Computed values

trigonal PtTe2 (space group P-3m1), at 3 GPa; r²SCAN+rVV10; DOS near E_F (about ±0.2 eV): 0.385 states/eV per atom
tetragonal LaTi2TaO8 (space group I-4m2); SevenNet-l3i5 (machine-learned potential); wavenumber of the lowest-lying optical phonon at the Brillouin zone centre (negative if imaginary): 77.48 cm⁻¹
B1 GaAs; DFT (PBE); bulk elastic modulus: 71 GPa; vs experimental value: GaAs (F-43m): bulk modulus = 75.4 GPa (single crystal, 298 K, from single-crystal elastic constants)
α-WB (space group I4_1/amd); revTPSS; average volume per atom: 10.2 Å³/atom; vs experimental value: volume = 10.27 Å³/atom (diffraction)
monoclinic Ta2O5 (space group C2/m), started as C2/m; revPBE (remark: doubtful: it includes the strain energy of another functional's geometry); ΔE_f: -2.60 eV per atom; vs experimental value: Ta2O5 (β, orthorhombic): formation enthalpy = -2047.3 kJ/mol
orthorhombic Cu2Al2HfSnO8 (space group Imm2); SevenNet-l3i5 (machine-learned potential); ΔE_f: -1.99 eV per atom
orthorhombic BaSrHfPbO6 (space group Pmm2); DFT (r2SCAN) (remark: doubtful); calculated E_gap: 2.25 eV
trigonal ordered MoS0.25Se1.75 (space group P3m1), +1.6% biaxial strain in the (0001) plane, other dimensions held; optB88-vdW; effective mass of electrons: 0.70 mₑ
cubic InAlC (space group F-43m); r²SCAN+SOC; average volume per atom: 16.4 Å³/atom
MgCdGe2O4 (space group Pm), on the lattice of MgCdSn2O4; DFT (r2SCAN); calculated E_g (direct): 1.550 eV
CdMnCl4, two-dimensional (2D) nanosheet, +3.6% biaxial strain in its plane; DFT (r2SCAN); IP: 7.02 eV
monoclinic B3N2P (space group Cm); GW (G0W0@PBE); calculated E_gap: 1.65 eV
Bi2Te3, two-dimensional (2D) nanosheet, +3% uniaxial strain along a shortest lattice vector; HSE06@PBE; CBM depth below vacuum: 4.38 eV
tetragonal Sm2Fe2In (space group P4/mbm); DFT (PBE); ΔE_f: -0.10 eV per atom
rhombohedral CuNi (space group R-3m), on the lattice of PdNi; PW91 (remark: doubtful); DOS near E_F (about ±0.2 eV): 1.037 states/eV per atom; electron spin polarization in an energy window around E_F: -48.22 %
trigonal GeSi5 (space group P3m1), -1% uniaxial strain along [0001]; Tersoff (force field); average volume per atom: 20.3 Å³/atom
orthorhombic Sc2AlN3 (space group Immm), +4.5% shear strain between [001] and [100]; DFT (PBEsol) (remark: without LO-TO splitting); highest-frequency Γ mode without LO–TO splitting: 650 cm⁻¹
HfRuN2 (space group P-6m2); DFT (PBE); DOS near E_F (about ±0.2 eV): 0.715 states/eV per atom; mean Fermi velocity ⟨v_F⟩: 2.676 10⁵ m/s
rhombohedral BiFeO3 (space group R3c); DFT (r2SCAN) (remark: not the ground state); magnetic moment per atom: 0.95 μB per atom; vs experimental value: BiFeO3 (perovskite): saturation moment per atom = 0.01 μB (in a saturating field, 5 K, weak ferromagnetism of canted antiferromagnet, epitaxial film, SQUID magnetometry)
orthorhombic La2Co3 (space group Cmce), +2% biaxial strain in the (001) plane; DFT-LDA; magnetic moment per atom: 0.38 μB per atom
rhombohedral Sn2Si5 (space group R3m); PET-OMAD-S (machine-learned potential); ΔE_f: 0.14 eV per atom
NbWAsP3 (space group Cm), at 8 GPa; DFT (PBEsol); average volume per atom: 14.9 Å³/atom
hexagonal ordered Cs0.5Rb0.5MgCl3 (space group P-6m2), -2% biaxial strain in the (0001) plane; DFT (PBEsol); calculated E_gap: 4.84 eV
La2CrO6 (space group I-42m), -1% biaxial strain in the (001) plane; WC; effective mass of electrons: 1.33 mₑ